Computed values

GFN1-xTB (tight binding) gives SnGe<sub>3</sub> (tin germanide) (No. 187) ((0001)-plane biaxial strain: +2%) an E<sub>strained</sub> − E<sub>unstrained</sub> of 7.650 meV atom⁻¹ and a ⟨σ<sub>∥</sub>⟩ (tension positive) of 2.144 GPa.
revPBE predicts that AgLi<sub>3</sub>H<sub>8</sub>N<sub>4</sub> (No. 82) ((001)-plane biaxial strain: +3%) (remark: doubtful) has a harmonic average of the effective mass of holes over crystal directions of 2.640 m_0.
DFT (PBEsol) predicts that β-Si<sub>3</sub>N<sub>4</sub> (No. 176) has a lowest zone-centre optic mode frequency (negative when imaginary) of 174.1 cm^-1, a ⟨ε<sub>∞</sub>⟩ of 4.311, a static refractive index n(0) averaged over directions of 2.076 and a double refraction (n<sub>e</sub> − n<sub>o</sub>) of 0.019. In experiments on it, the electronic permittivity is 4 and the refractive index is 2.05 (β, at 589 nm, in the basal plane).
DFT (PBE) predicts that Mg<sub>2</sub>Cd<sub>4</sub>Se<sub>3</sub>Te<sub>3</sub> (No. 156) (in the Mg<sub>2</sub>Zn<sub>4</sub>Se<sub>3</sub>Te<sub>3</sub> lattice) has a harmonic average of the effective mass of holes over crystal directions of 0.322 m_0.
DFT (PBEsol) predicts that HfNi5 (F-43m) (+4.5% shear strain between [110] and [001]) has a computed VBM–CBM gap of 0.00 eV.
DFT (LDA) predicts that MnP-type PdSi (Pnma) has a near-Fermi-level density of states (DOS, window half-width ≈ 0.4 eV) of 0.286 states/eV per atom.
PBE+U predicts that K<sub>2</sub>V<sub>8</sub>O<sub>17</sub> (potassium vanadium oxide) (No. 12) has a total magnetic moment per atom of 0.30 Bohr magnetons per atom.
rev-vdW-DF2 predicts that GeSnS<sub>2</sub> (No. 99) has a mass density of 4.570 g/cm3, a mean nearest-neighbor separation of 2.615 Å, a length of lattice vector a of 4.750 Å and a mean S-site bond distance (CN = 4) of 2.653 Å.
PET-MAD-S 1.6 (machine-learned potential) predicts that ZrTa<sub>4</sub>W<sub>3</sub>C<sub>8</sub> (zirconium tantalum tungsten carbide) (No. 160) (ε<sub>biax</sub> = -2.4% in the (0001) plane, all other strains zero) has an E<sub>strained</sub> − E<sub>unstrained</sub> of 25.97 meV atom⁻¹ and a ⟨σ<sub>∥</sub>⟩ (tension positive) of -16.29 GPa.
rev-vdW-DF2 gives WMo<sub>3</sub>S<sub>2</sub>Te<sub>6</sub> (No. 44) (uniaxial strain ε = -1.5% along [100]) a largest S–ligand distance in the first coordination shell of 2.445 Å and an average strain perpendicular to the loading direction of 0.316 %.
PET-MAD-S 1.6 (machine-learned potential) gives K<sub>2</sub>Ge<sub>2</sub>PSb (No. 156) a formation enthalpy of -0.34 eV/atom.
DFT (PBEsol) gives Ca<sub>2</sub>ZrTiO<sub>6</sub> (calcium zirconium titanium oxide) (No. 123) a mass density of 4.139 g/cm3, a mean nearest-neighbor separation of 2.106 Å, a length of lattice vector a of 3.995 Å, a lattice constant c of 7.923 Å and a mean Ca-site bond distance (CN = 12) of 2.819 Å.
SevenNet-0 (machine-learned potential) predicts that CdZn<sub>3</sub>O<sub>4</sub> (cadmium zinc oxide) (No. 6) has an atomic volume of 13.5 Å³/atom.
DFT (r2SCAN) predicts that MoSTe (No. 160) has a mass density of 6.361 g/cm3, a mean nearest-neighbor separation of 2.526 Å, a length of lattice vector a of 3.370 Å, a lattice constant c of 20.36 Å and a mean Mo-site bond distance (CN = 3) of 2.433 Å.
DFT (PBEsol) gives Cu2CdSiSe4 (I-4) a formation enthalpy of -0.35 eV/atom.
PBE+D3(BJ) gives TaSnTe<sub>4</sub> (tantalum tin telluride) (No. 156) a near-Fermi-level density of states (DOS, window half-width ≈ 0.2 eV) of 0.766 states/eV per atom.